First-principles data

At the r²SCAN level, Bi1 Sc2 Se1(10-10) (R-3m, no. 166) (3.4 Å film) shows a mean distance to the nearest neighbour of 2.706 Å, a distance between the film's outermost nuclei of 5.368 Å and a shortest distance between two atoms of 2.621 Å. At the PBEsol level, the (110) surface of chalcopyrite AgGaS2 (I-42d) (8.0 Å film) shows an ionization energy of 5.96 eV. According to HSE12s, a Ru-on-Si substitution (Ru_{Si}) (site 2 of 3) in 6H-SiC (P6_3mc, no. 186) (1 in 24) has a calculated widest gap near the Fermi level of 1.709 eV and a calculated gap between filled and empty levels of 1.709 eV. When undoped SiC (6H, P63mc) is measured, the band gap is 3.0 eV (298 K). According to HLE17, Al1 Ir1 Pd1 Zr1(110) (F-43m, no. 216) (6.7 Å film) has a density of states within about 0.2 eV of the Fermi level of 0.614 states/eV per atom. At the mBEEF level, Ag4 Al1 Au1 (Cmmm, no. 65) (remark: doubtful: it includes the strain energy of another functional's geometry) shows a formation energy of -0.15 eV/atom. At the r²SCAN level, As substituting for Sn (8-fold site) in BaPtSn3 (I4mm) (1 in 15) shows a lattice constant a of 4.927 Å, a lattice constant c of 11.04 Å, a mean distance from the doped site to its 2 nearest neighbours of 2.573 Å and a change in volume per atom of -1.234 %. According to r²SCAN, antiperovskite Rb3AuO (Pm-3m, no. 221) has a lattice constant a of 5.509 Å. When it is measured, a = 5.501 Å (X-ray diffraction). At the HSE06 level, Be1 Hg3 Te4 (I-42m, no. 121) shows a volume of 31.5 Å³/atom.